Task: estimate the PET-OMat-S (machine-learned potential) result for Ba2SbSiAs (space group P21/m).
Answer: volume 35.8 Å3/atom

Q: What does PET-OMat-S (machine-learned potential) give for magnesium scandium selenide (MgSc2Se4) (space group P-42m)?
A: The volume is 29.9 Å3/atom.

Q: What does GGA-PBEsol give for Zr3Pd2NiAl3 (space group P-62m) (uniaxial [11-20] strain of -0.5%)?
A: The volume is 16.7 Å3/atom.

Task: estimate the HSE result for Y6Fe4AgAu (space group I4/mmm) (remark: doubtful: it relaxed to a cell whose proportions differ from the given one's by over 8%).
Answer: volume 23.2 Å3/atom

Q: What does HSEsol give for full-Heusler TiFe2Ge (space group Fm-3m)?
A: The volume is 11.4 Å3/atom.

Task: estimate the SevenNet-l3i5 (machine-learned potential) result for Nb2Si3C5 (space group I-4m2) (-2.4% biaxial strain parallel to (001)).
Answer: volume 11.8 Å3/atom

As measured, WO2 (P21/c) has a volume of 11.09 Å³/atom (diffraction).
Q: What does r²SCAN give for tungsten dioxide (WO2) (space group Pbca)?
A: The volume is 11.1 Å3/atom.

Q: What does GGA-PBEsol give for VMo4Sn (space group Cmmm) (under 1.5 GPa)?
A: The volume is 15.5 Å3/atom.

Task: estimate the PET-MAD-S 1.6 (machine-learned potential) result for MoPb3S6Se2 (space group C2/m).
Answer: volume 26.9 Å3/atom

Q: What does r²SCAN give for Hf3IrPdIn3 (space group P-6) (-1% biaxial strain parallel to (11-20))?
A: The volume is 19.7 Å3/atom.

When Sc2O3 (Ia-3) is measured, the volume is 11.92 Å³/atom (diffraction).
Q: What does r²SCAN give for scandia (Sc2O3) (space group Pbcn)?
A: The volume is 11.3 Å3/atom.

As measured, C20H16Br2 (P-1) at ambient pressure has a volume of 10.60 Å³/atom (133 K, diffraction).
Task: estimate the PET-OMat-S+D3(BJ) (machine-learned potential) result for C20H16Br2 (space group P-1) (under 6 GPa).
Answer: volume 8.1 Å3/atom

Q: What does PET-OMat-S (machine-learned potential) give for Sb4MnSe8 (space group R-3m)?
A: The volume is 26.5 Å3/atom.

Task: estimate the GGA-PBEsol result for Sc3HfAg4 (space group I4/mmm) (50% unlike-species pairs, I4/mmm ordering).
Answer: volume 19.3 Å3/atom

Q: What does rVV10+U give for SmAgAuGa2 (space group P4/nmm)?
A: The volume is 22.5 Å3/atom.

Q: What does GFN1-xTB (tight binding) give for CuPt-ordered GaP0.5As0.5 (under 0.5 GPa)?
A: The volume is 23.0 Å3/atom.

Task: estimate the HSE result for Ti8Fe6IrPt (space group I4/mmm) (-1% biaxial strain in the (110) plane).
Answer: volume 13.1 Å3/atom

Q: What does GGA-PBEsol give for ordered YIn0.75Ga0.25O3 (space group P-1)?
A: The volume is 12.4 Å3/atom.

When CuAlO2 (R-3m) is measured, the volume is 10.04 Å³/atom (diffraction).
Task: estimate the MACE-MPA-0 (machine-learned potential) result for CuAlO2 (space group C2) (remark: doubtful).
Answer: volume 11.3 Å3/atom

Q: What does r²SCAN give for B4P2AsSb (space group P3m1)?
A: The volume is 13.7 Å3/atom.

Q: What does MACE-MPA-0 (machine-learned potential) give for Hf2ReMn3 (space group R-3m)?
A: The volume is 14.9 Å3/atom.

Measurements on Bi2S3 (Pnma) find a volume of 25.11 Å³/atom (diffraction).
Q: What does GGA-PBEsol give for Bi2S3 (space group P31c)?
A: The volume is 24.8 Å3/atom.

Task: estimate the r²SCAN result for Ca3Ag3As2Sb (space group P-62m).
Answer: volume 22.5 Å3/atom

Task: estimate the GGA-PBEsol result for Mo2TaV3C4 (space group P-3m1).
Answer: volume 11.2 Å3/atom

Q: What does GGA-PBEsol give for Ba2CaRuSe6 (space group I4/m)?
A: The volume is 26.8 Å3/atom.

Task: estimate the GGA-PBEsol result for Na5CuN2 (space group I4/mmm).
Answer: volume 22.9 Å3/atom

When SO2 (Aea2) is measured, the volume is 18.45 Å³/atom (143 K, diffraction).
Q: What does optB88-vdW give for sulphur dioxide (SO2) (space group P42/mbc)?
A: The volume is 13.9 Å3/atom.

Experiment gives ZnPtF6 (R-3) a volume of 12.37 Å³/atom (diffraction).
Task: estimate the r²SCAN result for ZnPtF6 (space group P-31c).
Answer: volume 12.1 Å3/atom

Q: What does BEEF-vdW give for NiAg8 (space group I4/mmm)?
A: The volume is 17.7 Å3/atom.

Measurements on unstrained Ti3NiS6 (R-3) find a volume of 16.95 Å³/atom (diffraction).
Q: What does GGA-PBEsol give for Ti3NiS6 (space group R-3) (+1.6% biaxial strain parallel to (0001))?
A: The volume is 16.4 Å3/atom.

Task: estimate the PET-OMAD-S (machine-learned potential) result for Mo2V2C3 (space group R3m) (under 12 GPa).
Answer: volume 9.9 Å3/atom

Q: What does r²SCAN give for tricopper antimonide (Cu3Sb) (space group Pm-3m)?
A: The volume is 14.5 Å3/atom.